Compound, Space group, Case, measured, Theory, Remark, Result
beta-strontium cyanamide, -, -, -, HSE06@PBE, -, theoretical energy gap 4.40 eV
L12 ScAl3, Pm-3m, at 15 GPa, -, PET-OMAD-S (machine-learned potential), -, mean atomic volume 14.7 Å³/atom
ordered Sn₀.₂₅Si₀.₇₅, No. 115, "(001)-plane biaxial strain: +1.5%, cell clamped out of plane", -, PET-OMat-S (machine-learned potential), -, strain energy per atom 5.208 meV/atom; ⟨σ_∥⟩ (tension positive) 2.268 GPa
PtBiSe, No. 198, -, -, GGA-PBEsol, -, Voigt-Reuss-Hill Poisson ratio ν_VRH 0.350; v_L (polycrystal) 3.609 km s⁻¹; v_t (polycrystal) 1.735 km s⁻¹; θ_D^el 206.2 K
Mo (molybdenum), No. 229, pressure: 2.5 GPa, "Mo (Im-3m): product of resistivity and mean free path 7.7 10⁻¹⁶ Ω m² (film, 295 K, by Fuchs' model, Fuchs-Sondheimer fit of resistivity against thickness); Mo (Im-3m) at ambient pressure: plasma energy 5.78 eV (from infrared Drude fit, optical)", GGA-PBEsol, -, "near-Fermi-level density of states (DOS, window half-width ≈ 0.2 eV) 0.618 states/eV per atom; Fermi velocity averaged over the Fermi surface 8.052 10⁵ m/s; unscreened plasma energy averaged over polarisation directions 8.940 eV; direction-averaged ρλ 5.782 10⁻¹⁶ Ω m²"
ScGaAl2N4, P-42m, -, -, GGA-PBE, -, ΔH_f -1.19 eV per atom
TiCrC₂, No. 166, -, -, MS2, -, theoretical energy gap 0.00 eV
VTa3N4, P-6m2, -, -, GGA-PBEsol, -, elastic stiffness c44 247.0 GPa; Voigt-Reuss-Hill Poisson ratio ν_VRH 0.211; v_L (polycrystal) 7.207 km s⁻¹; v_t (polycrystal) 4.359 km s⁻¹; θ_D^el 663.2 K
KYSe₂, No. 166, -, -, PET-OMAD-S (machine-learned potential), without LO-TO splitting, highest Γ-point phonon frequency 211 cm⁻¹
ordered Cd₀.₅Hg₀.₅Se, No. 115, -, -, r²SCAN+SOC, doubtful: it includes the strain energy of another functional's geometry, ΔH_f -0.50 eV per atom
ordered Hg₀.₅Zn₀.₅Se, No. 156, -, -, HSE03, -, theoretical direct band gap 0.640 eV
IrPtAg₂, No. 123, -, -, PET-OMat-S (machine-learned potential), -, frequency of the lowest Γ-point optical mode (negative values denote imaginary frequencies) 52.67 cm⁻¹
Li₃Au, No. 225, +3% [001] uniaxial strain, -, r2SCAN meta-GGA, -, density ρ 5.896 g/cm^3; average distance from each atom to its closest neighbor 2.712 Å; shortest center-to-vertex distance in the Li coordination polyhedron 2.712 Å; longest Li–X distance (X = first-shell neighbor) 2.712 Å
B₄C₃, No. 166, -, -, GGA-PBEsol, -, elastic stiffness c33 660.5 GPa; elastic stiffness c44 68.27 GPa; Voigt-Reuss-Hill Poisson ratio ν_VRH 0.251
body-centered cubic rubidium, -, pressure: 3 GPa, Rb (Im-3m) at ambient pressure: resistivity 12.5 μΩ cm (DC), r2SCAN meta-GGA, -, resistivity ρ at 300 K 4.6 μΩ·cm
InGaAlP3, P3m1, +2.4% uniaxial strain along [0001], -, r²SCAN+D3(BJ), doubtful, conduction-band effective mass 0.14 m_e
CsCl-type PdCu, -, +2% [110] uniaxial strain, -, MEAM (force field), -, frequency of the lowest Γ-point optical mode (negative values denote imaginary frequencies) 167.9 cm⁻¹
rock-salt zinc selenide, -, -, "ZnSe (cubic, F-43m): formation enthalpy -168 kJ/mol", TPSS, doubtful: it includes the strain energy of another functional's geometry, ΔH_f -0.43 eV per atom
Mg3PbS4, Pm-3m, -, -, GGA-PBEsol, -, bulk modulus B 70 GPa
HfTaC₂, No. 123, -, -, r2SCAN meta-GGA, -, frequency of the lowest Γ-point optical mode (negative values denote imaginary frequencies) 160.5 cm⁻¹; phonon-limited basal-plane resistivity at room temperature 20.64 μΩ·cm; phonon-limited resistivity along the c axis at room temperature 14.58 μΩ·cm; dimensionless electron–phonon coupling λ_el-ph 0.668; electron mean free path at room temperature 6.000 nm
D022 NbAl3, I4/mmm, -1% uniaxial strain along [110], -, GGA-PBE, -, mean atomic volume 15.9 Å³/atom
antifluorite distrontium silicide, -, -, Sr2Si (Pnma): volume 33.35 Å³/atom (diffraction), GGA-PBEsol, -, mean atomic volume 35.7 Å³/atom
NaAg₃Cl₄, No. 221, -, -, PBE+D3(BJ), -, excess enthalpy over a mechanical mixture of Fm3̄m AgCl and Fm3̄m NaCl 0.674 meV/atom
hexagonal diamond silicon, No. 194, +0.5% [112̄0] uniaxial strain, "unstrained Si (Fd-3m): shear modulus 66.2 GPa, Young's modulus 162 GPa, Poisson's ratio 0.28 (298 K)", GGA-PBEsol, -, Hill shear modulus 60.58 GPa; E_Hill 149.2 GPa; strain energy per atom 0.256 meV/atom; uniaxial normal stress (compression negative) 0.823 GPa; Voigt-Reuss-Hill Poisson ratio ν_VRH 0.232
chalcopyrite zinc germanium arsenide, -, -, -, GGA-PBEsol, -, bulk modulus B 68 GPa
zinc-blende gallium arsenide, -, "(111) biaxial strain, ε = -1.5%", unstrained GaAs (F-43m): volume 22.59 Å³/atom (diffraction), GFN1-xTB (tight binding), -, mean atomic volume 23.6 Å³/atom
TiAl₂B₆, No. 166, -, -, r2SCAN meta-GGA, -, ΔH_f -0.34 eV per atom
ScAgSe2, P-3m1, +0.75% biaxial strain in the (0001) plane, -, GGA-PBEsol, -, mean atomic volume 21.0 Å³/atom
Li (lithium), No. 225, "(110) biaxial strain, ε = +2.4%", "unstrained Li (bcc, Im-3m): resistivity 8.55 μΩ cm (273 K)", GGA-PBEsol, -, resistivity ρ at 300 K 9.2 μΩ·cm
orthorhombic BaCl2, Pnma, -, -, HSE06@PBE, -, theoretical direct band gap 6.332 eV
ZrN (zirconium nitride), No. 225, constrained to the TiN lattice, -, GGA-PBEsol, -, average distance from each atom to its closest neighbor 2.102 Å; average distance from the Zr site to its 6 nearest neighbors 2.102 Å
zinc-blende cadmium telluride, No. 216, -, volume 34.01 Å³/atom (diffraction), PET-MAD-S 1.6 (machine-learned potential), -, mean atomic volume 35.2 Å³/atom